First-principles data

HgCl2 (No. 62), lattice parameters and atomic positions from r2SCAN+rVV10 / QSGW with the vertex / calculated minimum direct band gap: 5.63 eV [measured: optical gap = 4.45 eV (300 K, optical absorption edge)]
zinc-blende ZnSe (No. 216), at the r2SCAN geometry / CAM-B3LYP / calculated minimum direct band gap: 4.89 eV [measured: band gap = 2.58 eV (298 K)]
Na3MoO4Cl (No. 129), at the r2SCAN geometry / r2SCAN0 / calculated minimum direct band gap: 7.00 eV
Pb3(B3O7)(NO3) (Pnma), on the r2SCAN structure / G0W0@r2SCAN, plus r2SCAN's shift by spin-orbit coupling / calculated minimum direct band gap: 5.71 eV